Calculations on Cs2InCrCl6 [Fm-3m] with HSE06 (remark: not the ground state) yield a largest atomic spin magnetic moment of 2.921 Bohr magnetons and a hole effective mass (harmonic mean over directions) of 0.342 m0.
Experiment gives unstrained FeTiO3 (R-3) an ordered moment of 4 μB (for Fe, approximate, neutron diffraction). Calculations on FeTiO3 [Pnma] (in the unit cell of CdTiO3) with PBEsol yield a largest atomic spin magnetic moment of 3.622 Bohr magnetons.
With r2SCAN, we obtain for Sc2NiVO6 [R3] (remark: doubtful) a largest atomic spin magnetic moment of 1.625 Bohr magnetons.
Experimentally, unstrained SrMnSb2 (orthorhombic Pnma) has an ordered moment of 4 μB (single crystal, for Mn, 80 K, single-crystal neutron diffraction). Calculations on SrMnSb2 [P4/nmm] (+0.75% biaxial strain parallel to (001)) with PBEsol yield a largest atomic spin magnetic moment of 3.558 Bohr magnetons, an energy difference ΔE with respect to the unstrained lattice of 0.847 meV atom⁻¹ and a mean in-plane normal stress in the tension-positive convention of 0.722 GPa.
With HSE06, we obtain for BaRuNi3O8 [R-3m] a largest atomic spin magnetic moment of 2.148 Bohr magnetons.
Experiment gives unstrained KMnCl3 (orthorhombic, Pnma) an ordered moment of 3.78 μB (for Mn, 1.4 K). Calculations on KMnCl3 [Pm-3m] (-3% biaxial strain parallel to (111)) with HISS yield a largest atomic spin magnetic moment of 4.587 Bohr magnetons, an energy difference ΔE with respect to the unstrained lattice of 9.141 meV atom⁻¹ and a mean in-plane normal stress in the tension-positive convention of -1.976 GPa.
Calculations on HfVSnS6 [P3m1] (ferromagnetic) with LDA yield a largest atomic spin magnetic moment of 1.023 Bohr magnetons.
Calculations on Co5Pd4Ni [P3m1] (under uniaxial strain of +2% in the [1-100] direction) with PBEsol yield a largest atomic spin magnetic moment of 1.921 Bohr magnetons and a tension-positive uniaxial stress of 4.793 GPa.
With DD-r2SCANH, we obtain for RbCrS2O8 [P-3] (in the unit cell of KCrS2O8) a largest atomic spin magnetic moment of 2.880 Bohr magnetons.
With TM, we obtain for Rb3MnO4 [I-42m] (in the unit cell of K3MnO4) a largest atomic spin magnetic moment of 1.562 Bohr magnetons.
With HSE06, we obtain for Sr3MnN3 [P63/m] (-1% biaxial strain parallel to (0001)) a largest atomic spin magnetic moment of 1.859 Bohr magnetons.
Calculations on cubic perovskite TlNiF3 with Hartree-Fock yield a largest atomic spin magnetic moment of 1.919 Bohr magnetons.
With HSE12, we obtain for CsTiI3 [P63/mmc] a largest atomic spin magnetic moment of 1.635 Bohr magnetons.
Calculations on KCo2S2 [I4/mmm] with LDA (remark: doubtful: the result may owe much to the strain of another method's geometry) yield a largest atomic spin magnetic moment of 1.876 Bohr magnetons.
With PBEsol+SOC, we obtain for FeIrCuZn [F-43m] a largest atomic spin magnetic moment of 2.727 Bohr magnetons and a largest single-atom μ_orb (magnitude) of 0.080 Bohr magnetons.
Calculations on Na2Li2MoO4 [C2/m] with PBEsol (remark: doubtful: differences from other cells or methods may come from unequal k-meshes, smearings or other settings) yield a largest atomic spin magnetic moment of 1.185 Bohr magnetons.
With PBE+U, we obtain for Ni3Fe2VO8 [R-3m] a largest atomic spin magnetic moment of 4.190 Bohr magnetons.
With HSE06, we obtain for V8O15 [P-1] (under uniaxial strain of +1.5% in the [010] direction) a largest atomic spin magnetic moment of 1.425 Bohr magnetons.
Calculations on MgNiSn2O6 [R3] (opposite spins on successive (0001) layers) with r2SCAN yield a largest atomic spin magnetic moment of 1.691 Bohr magnetons and a relative energy E_rel (FM-initialized state taken as zero) of -2.08 meV per Ni atom.
With HISS, we obtain for H4MnP3NS6 [R3] a largest atomic spin magnetic moment of 4.589 Bohr magnetons.
Calculations on Gd3NbO7 [C2221] with r2SCAN yield a largest atomic spin magnetic moment of 6.750 Bohr magnetons.
Calculations on K2BaIrO4 [I-4m2] with vdW-DF-C09 yield a largest atomic spin magnetic moment of 1.532 Bohr magnetons.
Calculations on MnAlBSnO6 [R3] with PBEsol yield a largest atomic spin magnetic moment of 4.285 Bohr magnetons.
Calculations on CoCuO4 [I41md] (at 16 GPa) with HSE03 yield a largest atomic spin magnetic moment of 0.878 Bohr magnetons.
Calculations on MoZrTi2O8 [P422] with SCAN yield a largest atomic spin magnetic moment of 1.675 Bohr magnetons.
Calculations on Fe2P2N3Br3 [P1] with PBEsol+SOC yield a largest atomic spin magnetic moment of 3.153 Bohr magnetons and a largest single-atom μ_orb (magnitude) of 0.039 Bohr magnetons.
With r2SCAN+D3(BJ), we obtain for C8H20AsLiO4 [C2/c] (remark: doubtful: the result may have an error that comes from the set-up or the analysis) a largest atomic spin magnetic moment of 1.055 Bohr magnetons.
Calculations on Cu2NiSnO4 [P2/m] (uudd state) with AM05+U yield a largest atomic spin magnetic moment of 1.764 Bohr magnetons and a total energy relative to the ferromagnetically initialised calculation of -1.598 meV per Ni atom.
Calculations on Hf3TaMn4 [P4/mmm] with AM05 (remark: doubtful: the run may have ended in a false, metastable or unconverged electronic or spin state) yield a largest atomic spin magnetic moment of 0.022 Bohr magnetons.
Calculations on GaCoF6 [R-3] (in the unit cell of CrCoF6) with WC yield a largest atomic spin magnetic moment of 3.116 Bohr magnetons.
With PBE+U, we obtain for Ca2MnGe2O7 [P-421m] a largest atomic spin magnetic moment of 4.580 Bohr magnetons.
With PBEsol, we obtain for RbCrVCl6 [P-31c] (+0.5% biaxial strain parallel to (0001)) a largest atomic spin magnetic moment of 2.929 Bohr magnetons, an energy difference ΔE with respect to the unstrained lattice of 0.230 meV atom⁻¹ and a mean in-plane normal stress in the tension-positive convention of 0.273 GPa.